First-principles data

We ran PBE on V2FeNiS2 (space group Pm) (remark: doubtful) and found that its maximum site-projected spin moment is 1.271 μB. We ran SCAN on rhombohedral Zr4Pt3NiGe4 (space group R3m, rhombohedral) and found that its calculated direct band gap is 1.456 eV. When tetragonal Sc2O2Te (space group I4/mmm, tetragonal) is calculated with PBE, the mass per unit volume is 5.045 g/cm^3, the average nearest-neighbor distance is 2.342 Å, the length of lattice vector a is 3.726 Å, the unit-cell parameter c is 11.83 Å and the ⟨d_NN⟩ (Te site, 22-fold coordination) is 3.505 Å. When trigonal Ga2AlP2Sb (space group P3m1, trigonal) is calculated with PBEsol, the K_0 is 70 GPa. We ran LDA on cubic CdZnAl4O8 (space group F-43m, cubic) (+3% [110] uniaxial strain) and found that its CBM effective mass is 0.30 m_0. We ran PBE on monoclinic Fe6ZnSi (space group P2/m, monoclinic) (+1.6% [100] uniaxial strain) and found that its electronic DOS in a window of about ±0.2 eV centered on the Fermi energy is 0.631 states/eV per atom, its spin polarisation near the Fermi level is -6.82 %, its maximum site-projected spin moment is 2.504 μB, its strain energy is 2.368 meV atom⁻¹ and its uniaxial tensile stress (negative in compression) is 4.026 GPa. We ran LDA on monoclinic Cd3HgZnSe5 (space group Cm, monoclinic) (Cm-ordered, unlike-pair fraction 67%) (remark: doubtful: it includes the strain energy of another functional's geometry) and found that its total energy minus that of the Cm configuration in which 33% of pairs are unlike is 0.988 meV atom⁻¹. We ran MACE-MPA-0 (machine-learned potential) on rhombohedral In2CTe (space group R3m, rhombohedral) ((0001) plane strained biaxially by -1%) and found that its strain energy is 1.468 meV atom⁻¹ and its average in-plane stress (tensile positive) is -0.947 GPa. When an ultrathin sheet of WSeTe (ε_biax = -2.4% in plane) is calculated with HSE06@PBE, the ionization energy is 4.87 eV. We ran PBEsol on InAl3P4 (space group P3m1) (+2% biaxial strain in the (11-20) plane) and found that its directional harmonic mean hole mass ⟨1/m_h*⟩⁻¹ is 0.332 m_0. When Ba2HgZnO4 (space group P4/mmm) is calculated with PET-OMat-S (machine-learned potential), the G_H is 21.52 GPa, the Young's modulus (Voigt–Reuss–Hill average) is 56.86 GPa, the elastic tensor component C11 is 100.8 GPa, the elastic tensor component C12 is 47.33 GPa, the elastic tensor component C13 is 25.55 GPa and the elastic tensor component C33 is 84.33 GPa. When hexagonal InAl3C3 (space group P-6m2, hexagonal) (-0.75% [1-100] uniaxial strain) is calculated with PBE, the electronic DOS in a window of about ±0.2 eV centered on the Fermi energy is 0.285 states/eV per atom, the strain energy is 0.360 meV atom⁻¹ and the uniaxial tensile stress (negative in compression) is -1.044 GPa. When hexagonal cadmium sulfide is calculated with r2SCAN, the G_H is 16.89 GPa, the Young's modulus (Voigt–Reuss–Hill average) is 46.34 GPa, the Poisson's ratio (Hill) is 0.372, the polycrystalline longitudinal sound velocity is 4.191 km s⁻¹, the polycrystalline shear wave velocity is 1.891 km s⁻¹ and the elastic-constant Debye temperature T_D is 216.0 K. In the lab, it shows a shear modulus of 15 GPa (hexagonal, 293 K, polycrystal average from single-crystal data), a Young's modulus of 41 GPa (polycrystal, 298 K), a Poisson's ratio of 0.38, a longitudinal speed of sound of 4.5 km/s (300 K), a transverse speed of sound of 1.76 km/s and a Debye temperature of 219 K. We ran LDA on trigonal NiCuMg (space group P3m1, trigonal) and found that its electronic DOS in a window of about ±0.2 eV centered on the Fermi energy is 0.610 states/eV per atom. We ran r2SCAN on rhombohedral GaAlO3 (space group R32, rhombohedral) and found that its CBM effective mass is 0.32 m_0. When rhombohedral ordered Ga0.5Al0.5Sb (space group R3m, rhombohedral) is calculated with MACE-MPA-0+D3(BJ) (machine-learned potential), the average volume per atom is 28.8 Å³ per atom. When trigonal HgZnSSe (space group P3m1, trigonal) is calculated with Stillinger-Weber (force field), the average volume per atom is 23.9 Å³ per atom. We ran PET-OMAD-S (machine-learned potential) on orthorhombic ZrTaSi4 (space group F222, orthorhombic) (remark: without LO-TO splitting) and found that its highest phonon wavenumber at q = 0 (without LO–TO splitting) is 403 cm⁻¹. We ran HSE06 on monoclinic ordered InP0.6As0.4 (space group Cm, monoclinic) (-1.5% [001] uniaxial strain) and found that its calculated direct band gap is 0.909 eV. In experiments on InP0.6As0.4 (alloy, F-43m), the band gap is 0.93 eV (film, 4 K, photoluminescence). When trigonal Ge3Si2C (space group P3m1, trigonal) is calculated with MACE-MPA-0 (machine-learned potential), the lowest zone-centre optic mode frequency (negative when imaginary) is 72.91 cm⁻¹. We ran PBE on hexagonal InP (indium phosphide) (space group P63mc, hexagonal) (constrained to the InAs lattice) (remark: without LO-TO splitting) and found that its highest phonon wavenumber at q = 0 (without LO–TO splitting) is 269 cm⁻¹. When unstrained InP (zinc blende (B3), F-43m) is measured, the highest zone-centre phonon is 306.9 cm⁻¹ (confocal micro-Raman). When hexagonal Sc2ZrN2S2 (space group P-6m2, hexagonal) is calculated with r2SCAN, the average volume per atom is 17.0 Å³ per atom. When hexagonal Ge5C (space group P-62m, hexagonal) is calculated with GFN1-xTB (tight binding), the average volume per atom is 19.7 Å³ per atom. When AgAl4 (space group I4/mmm) is calculated with MS2, the electronic DOS in a window of about ±0.2 eV centered on the Fermi energy is 0.320 states/eV per atom.